Task: estimate the r2SCAN+rVV10 result for InPTe4 (P-42c).
Answer: formation energy per atom 0.0 eV per atom

Q: What does r2SCAN+U give for Ba2CeFeO6 (Fm-3m)?
A: The formation energy per atom is -2.8 eV per atom.

Measurements on AgY (Pm-3m) find a formation enthalpy of -53.6 kJ/mol.
Q: What does DFT (r2SCAN) give for AgY (Pnma)?
A: The formation energy per atom is -0.3 eV per atom.

Task: estimate the DFT (r2SCAN) result for C3Nb2S3Ti4 (C2/c).
Answer: formation energy per atom -1.3 eV per atom

Q: What does DFT (r2SCAN) give for RhSn3Sr (I4mm)?
A: The formation energy per atom is -0.6 eV per atom.

Q: What does DFT (r2SCAN) give for AlV2Zn (P4/mmm)?
A: The formation energy per atom is -0.2 eV per atom.

Q: What does r2SCAN+rVV10 give for Cl6Fr2LaTl (Fm-3m)?
A: The formation energy per atom is -2.3 eV per atom.

Task: estimate the DFT (r2SCAN) result for RhSe4Ti2 (C2/m).
Answer: formation energy per atom -1.1 eV per atom

Q: What does r2SCAN+rVV10 give for F3H4NOTi (Pma2)?
A: The formation energy per atom is -2.0 eV per atom.

Q: What does DFT (r2SCAN) give for Co2Hf2Nb (Immm)?
A: The formation energy per atom is -0.2 eV per atom.

Q: What does DFT (r2SCAN) give for Co3Si2Y (P6/mmm)?
A: The formation energy per atom is -0.6 eV per atom.

Q: What does DFT (r2SCAN) give for GaGe3Zr5 (P63/mcm)?
A: The formation energy per atom is -0.8 eV per atom.

Q: What does DFT (r2SCAN) give for C3Sc2V (Pbam)?
A: The formation energy per atom is -0.6 eV per atom.

Task: estimate the DFT (r2SCAN) result for NbV6W5 (Immm).
Answer: formation energy per atom -0.1 eV per atom

Task: estimate the r2SCAN+rVV10 result for CsHgKS2 (Cmme).
Answer: formation energy per atom -1.0 eV per atom

Q: What does DFT (r2SCAN) give for BaCa2S4Zn (Cmcm)?
A: The formation energy per atom is -2.1 eV per atom.

Task: estimate the r2SCAN+rVV10 result for BaBr9Cs3Sr2 (P-3m1).
Answer: formation energy per atom -2.2 eV per atom

Task: estimate the DFT (r2SCAN) result for C2PSnV4 (P-6m2).
Answer: formation energy per atom -0.6 eV per atom

Task: estimate the DFT (r2SCAN) result for FeSb2Zr6 (P-62m).
Answer: formation energy per atom -0.5 eV per atom

Task: estimate the DFT (r2SCAN) result for Mg4Sc5Y (P4/mmm).
Answer: formation energy per atom 0.0 eV per atom

Task: estimate the DFT (r2SCAN) result for F6HoRb2Tl (I4/m).
Answer: formation energy per atom -3.3 eV per atom

Q: What does r2SCAN+rVV10 give for C34H35N3O2 (P1)?
A: The formation energy per atom is -0.1 eV per atom.

Q: What does r2SCAN+U give for Cl5NpRb (C2/c)?
A: The formation energy per atom is -2.1 eV per atom.

Q: What does DFT (r2SCAN) give for LaNO5Ta2 (P21)?
A: The formation energy per atom is -3.0 eV per atom.

Q: What does r2SCAN+U give for HgCrNpO6 (C2/c)?
A: The formation energy per atom is -2.0 eV per atom.

Task: estimate the DFT (r2SCAN) result for Co3La7 (P63mc).
Answer: formation energy per atom 0.0 eV per atom

Task: estimate the r2SCAN+rVV10 result for Br6InNa2Sc (R3).
Answer: formation energy per atom -1.6 eV per atom

Task: estimate the DFT (r2SCAN) result for Ca2Mg6Zn3 (P-62m).
Answer: formation energy per atom 0.0 eV per atom

Q: What does DFT (r2SCAN) give for Cr3RbSe3 (P63/m)?
A: The formation energy per atom is -0.9 eV per atom.

Task: estimate the r2SCAN+rVV10 result for C9H7NS (P212121).
Answer: formation energy per atom 0.0 eV per atom

Task: estimate the r2SCAN+rVV10 result for PbB2Cl8 (C2/c).
Answer: formation energy per atom -1.2 eV per atom

Q: What does DFT (r2SCAN) give for Cu4SnTi (F-43m)?
A: The formation energy per atom is 0.0 eV per atom.